Simulation summary

HSE06 gives Zr2Pd2Cu2GaAl (P-4m2) an E_form of -0.68 eV atom⁻¹.

optB88-vdW predicts that Ta4WRu (P4/mmm) (remark: doubtful: it includes the strain energy of another functional's geometry) has an E_form of -0.23 eV atom⁻¹.

r2SCAN predicts that W4Ni9 (R-3m) has an E_form of 0.02 eV atom⁻¹.

HSE06 gives Pd2Se3 (Pbcn) (remark: doubtful: it includes the strain energy of another functional's geometry) an E_form of -0.29 eV atom⁻¹.

PET-OMat-S+D3(BJ) (machine-learned potential) predicts that Ag2CdSnS3Se (Cm) has an E_form of -0.37 eV atom⁻¹.

r2SCAN+rVV10 predicts that Hf2PtS3Se3 (Cm) has an E_form of -1.24 eV atom⁻¹.

HSE06 gives LaY5As3P3 (Cm) (remark: doubtful: it includes the strain energy of another functional's geometry) an E_form of -1.82 eV atom⁻¹.

PET-MAD-S 1.6 (machine-learned potential) gives CsSrSbBr6 (P312) an E_form of -1.70 eV atom⁻¹.

GAM predicts that Pb3S2Se (P2_1/m) (remark: doubtful: it includes the strain energy of another functional's geometry) has an E_form of -0.41 eV atom⁻¹.

r2SCAN predicts that marcasite-type NiSe2 (Pnnm) has an E_form of -0.26 eV atom⁻¹. As measured, NiSe2 (Pa-3) has a formation enthalpy of -108.9 kJ/mol (298 K, quoted from Gmelin's Handbook of Inorganic Chemistry).

HSE06 predicts that Fe5SbAs3 (Imm2) (remark: doubtful: it includes the strain energy of another functional's geometry) has an E_form of 0.00 eV atom⁻¹.

r2SCAN+D3(BJ)-ATM gives CsLaTe2 (R-3m) an E_form of -1.77 eV atom⁻¹.

rev-vdW-DF2 predicts that LiSn3BiTe5 (R3m) (remark: doubtful: it includes the strain energy of another functional's geometry) has an E_form of -0.40 eV atom⁻¹.

r2SCAN+SOC gives Zr3NbTa2Au4 (Amm2) (remark: doubtful: it includes the strain energy of another functional's geometry) an E_form of -0.35 eV atom⁻¹.

PBEsol gives VTa2Si2 (P4/mbm) an E_form of -0.59 eV atom⁻¹.

LDA gives Co3Ni (Pmmn) (remark: doubtful: it includes the strain energy of another functional's geometry) an E_form of 0.01 eV atom⁻¹.